When Fr$_{2}$ZnH$_{4}$ in #139 is calculated with DFT-PBEsol, the bulk modulus B is 16 GPa. When RhGa$_{3}$ in #221 is calculated with DFT-r2SCAN, the V/N is 14.7 Å³ per atom. In the lab, RhGa3 (Cmc21) shows a volume of 15.56 Å³/atom (diffraction).